Compound & Space group & System & experimental value & Functional & Remark & Result \\
\hline
GeBiInTe4 & - & 2D sheet, uniaxial strain ε_xx = +1.2%, x ∥ shortest lattice vector & - & MS2 & doubtful & valence band maximum below the vacuum level 5.19 eV \\
CuMo & P-6m2, No. 187 & - & - & LDA & - & calculated electronic band gap 0.00 eV \\
Ga8P7As & Cm, No. 8 & - & - & rSCAN & - & calculated minimum direct energy gap 1.180 eV \\
Fe4NiMgO8 & R3m, No. 160 & (0001)-plane biaxial strain: -2.4% & Fe4NiMgO8 (alloy, Fd-3m): saturation moment per atom = 0.2132 μB (nanostructure, 5 K, SQUID saturation magnetization) & LDA+U & not the ground state & magnetic moment 1.57 Bohr magnetons per atom \\